Pb5SnSeTe5 in #6 by PBEsol → energy of formation -0.38 eV per atom
SnF4 in #15 by HISS → computed smallest direct gap 6.679 eV
ZnBa2SeO6 in #225 by PBEsol → energy of formation -1.82 eV per atom
Bi2Ba2O5 in #14 by N12 → hole mass (harmonic mean over directions) 1.576 m_e
SiC in #156, +2% biaxial strain in the (11-20) plane, other dimensions held by GFN1-xTB (tight binding) → hole mass (harmonic mean over directions) 0.934 m_e, energy relative to the unstrained cell 13.85 meV/atom, mean in-plane stress, positive in tension 9.418 GPa [measured: unstrained SiC (α, P63mc): hole mass 1 m_e (weighted average)]
Ta2CrAg in P4/mmm by r2SCAN → bulk modulus 187 GPa
ZnNi3 in #139 by r2SCAN → net moment 0.38 μB per atom
rhombohedral WS2 by r2SCAN → hole mass (harmonic mean over directions) 0.709 m_e [measured: WS2 (single layer, P63/mmc): hole mass 0.4 m_e (monolayer, film, 110 K, ARPES)]
Si3C4 in #12, +4.5% shear strain between [100] and [010] by r2SCAN → mean electron mass 0.38 electron masses
C10H7N3 in #2, -1.2% biaxial strain in the (010) plane by PET-MAD-S 1.6+D3(BJ) (machine-learned potential) → energy relative to the unstrained cell 0.218 meV/atom, mean in-plane stress, positive in tension -0.275 GPa
NbAg3 in P4/nmm, -1% uniaxial strain along [001] by PBEsol → reflectance at 589 nm 67.13 %, refractive index at 589 nm 2.151, extinction coefficient at 589 nm 4.031, refractive index at 193 nm 0.966, extinction coefficient at 193 nm 1.783
Mn2EuLaO6 in #123 by HSE06 → net moment 1.40 μB per atom
AlSc4Mg3 in #123 by PBEsol → energy of formation -0.15 eV per atom
Al3Rh2W in #123 by r2SCAN → volume 13.9 Å³ per atom
Pb3Sc4O9 in R3 by SevenNet-0+D3(BJ) (machine-learned potential) → volume 13.9 Å³ per atom
Cu2MgF8 in #97 by LDA → computed band gap 0.99 eV
Ni2MgTe3 in #182 by PBEsol+SOC → density of states within about 0.4 eV of the Fermi level 0.597 states/eV per atom
ZnPb5Se6 in #12, +3% uniaxial strain along [001] by vdW-DF2 → computed band gap 0.72 eV
chalcopyrite CuAlSe2 in I-42d by SevenNet-l3i5 (machine-learned potential) → volume 22.2 Å³ per atom [measured: volume 21.54 Å³/atom (diffraction)]
Al2In3Sb3As2 in #8, at 0.5 GPa by HSE06 → volume 29.5 Å³ per atom
AlPdMg2 in #194 by PET-OMat-S (machine-learned potential) → bulk modulus 76 GPa
TaRb3Se4 in #217 by AM05 → volume 36.8 Å³ per atom
Ta2Hf2S5Se3 in #156, at 3 GPa by r2SCAN+D3(BJ) → change in volume -6.329 %
SnCdSeTe in #38 by SOGGA11 → density of states within about 0.2 eV of the Fermi level 0.311 states/eV per atom, mean Fermi velocity 6.453 10⁵ m/s